MACE-MPA-0+D3(BJ) (machine-learned potential) run on cubic Mg4O8SiSn (space group No. 216) finished: heat of formation = -2.7 eV per atom
MACE-MPA-0 (machine-learned potential) run on cubic Laves phase Ir2Th finished: heat of formation = -0.8 eV per atom; vs observed: formation enthalpy -234 kJ/mol, or -0.8084 eV/atom (high-temperature direct synthesis calorimetry)
WC run on monoclinic C3HfN3Zr5 (space group No. 8) finished: heat of formation = -1.6 eV per atom
DFT (PBEsol) run on tetragonal CaO4PbRu (space group No. 107) finished: heat of formation = -1.6 eV per atom
SevenNet-l3i5+D3(BJ) (machine-learned potential) run on Mg4CdO5 (space group Immm) finished: heat of formation = -2.4 eV per atom
DFT (PBE) run on tetragonal B2NbTa (space group No. 123) finished: heat of formation = -0.6 eV per atom
DFT (PBEsol) run on rhombohedral PbPtSTe (space group No. 160) finished: heat of formation = -0.2 eV per atom
DFT (PBEsol) run on trigonal C3TiZr2 (space group No. 164) (remark: doubtful: it includes the strain energy of another functional's geometry) finished: heat of formation = -0.9 eV per atom
PET-OMAD-S (machine-learned potential) run on monoclinic AlAs3B5N3 (space group No. 8) finished: heat of formation = -0.2 eV per atom
DFT (PBE) run on SnBiSbTe4, sheet finished: heat of formation = -0.2 eV per atom
DFT-LDA run on hexagonal AgCu2Sn (space group No. 187) finished: heat of formation = 0.2 eV per atom
MS2 run on hexagonal Al2Cs3Ge3Nb (space group No. 189) (remark: doubtful: it includes the strain energy of another functional's geometry) finished: heat of formation = 0.2 eV per atom
r2SCAN meta-GGA run on orthorhombic HgO2Pb (space group No. 51) (remark: doubtful: it includes the strain energy of another functional's geometry) finished: heat of formation = -0.7 eV per atom
PET-OMat-S (machine-learned potential) run on orthorhombic FeMnNi5Pd (space group No. 38) finished: heat of formation = -0.1 eV per atom
r2SCAN meta-GGA run on orthorhombic CuNi (space group No. 65) (remark: doubtful: it includes the strain energy of another functional's geometry) finished: heat of formation = 0.1 eV per atom
revTPSS run on rhombohedral Co4GeSi3 (space group No. 146) finished: heat of formation = -0.6 eV per atom
DFT (PBE) run on rhombohedral Ni3RuSi8 (space group No. 166) finished: heat of formation = -0.3 eV per atom
DFT (PBEsol) run on Fe3Co5 (space group Amm2) finished: heat of formation = 0.1 eV per atom
RPBE run on trigonal BaCaMgO8Si2Sr (space group No. 156) (remark: doubtful: it includes the strain energy of another functional's geometry) finished: heat of formation = -2.7 eV per atom
vdW-DF-C09 run on orthorhombic Ag3Al4Cu3La2 (space group No. 38) finished: heat of formation = -0.3 eV per atom
DFT (PBEsol) run on rhombohedral AlSSeTl (space group No. 160) finished: heat of formation = -0.7 eV per atom
SevenNet-0 (machine-learned potential) run on Cd2STe (space group P3m1) finished: heat of formation = -0.5 eV per atom
r2SCAN meta-GGA run on Zr4HfN5 (space group R-3m) finished: heat of formation = -2.0 eV per atom
DFT (PBEsol) run on cubic O6SnSr2Zr (space group No. 225) finished: heat of formation = -2.8 eV per atom